Simulation summary

vdW-DF-cx predicts that MgZnSeTe (space group R3m, No. 160) has a volume of 27.6 Å³ per atom.

r²SCAN+D3(BJ) gives InB₇N₈ (space group Imm2, No. 44) a volume of 10.3 Å³ per atom.

DFT (PBEsol) predicts that Zr₁₀CrSb₅ (space group I422, No. 97) has a volume of 21.0 Å³ per atom.

DFT-LDA gives Mo₃TiSe₈ (space group Pmm2, No. 25) a volume of 19.6 Å³ per atom.

DFT (PBEsol) gives FeCo₃PtNi₃ (space group P-4m2, No. 115) (+0.8% strain applied along the [001] axis) a volume of 11.2 Å³ per atom.

As measured, Ge (Fd-3m) has a volume of 22.63 Å³/atom (diffraction). GFN1-xTB (tight binding) predicts that R8 germanium has a volume of 22.4 Å³ per atom.

GFN1-xTB (tight binding) predicts that TaW₂MoSe₈ (space group P3m1, No. 156) ((0001)-plane biaxial strain: -1.2%) has a volume of 18.6 Å³ per atom.

r²SCAN+rVV10 predicts that Si₂C₃ (space group R3m, No. 160) (under 1.5 GPa pressure) (remark: doubtful: the cell's symmetry or starting geometry may have kept it from a lower structure) has a volume of 9.6 Å³ per atom.

DFT (PBEsol) gives Mn₂Fe₂N (space group Cmmm, No. 65) (-0.75% strain applied along the [001] axis) a volume of 10.0 Å³ per atom.

SevenNet-0 (machine-learned potential) gives EuRu₂Ge₂ (space group I4/mmm, No. 139) a volume of 18.9 Å³ per atom.

Experiment gives unstrained RuAs2 (Pnnm) a volume of 16.61 Å³/atom (diffraction). DFT (PBEsol) gives anduoite (ruthenium diarsenide) (+1% strain applied along the [010] axis) a volume of 16.7 Å³ per atom.

DFT (PBEsol) gives CoNi₇Si₃Ge (space group Pm, No. 6) (-1.2% strain applied along the [001] axis) a volume of 10.7 Å³ per atom.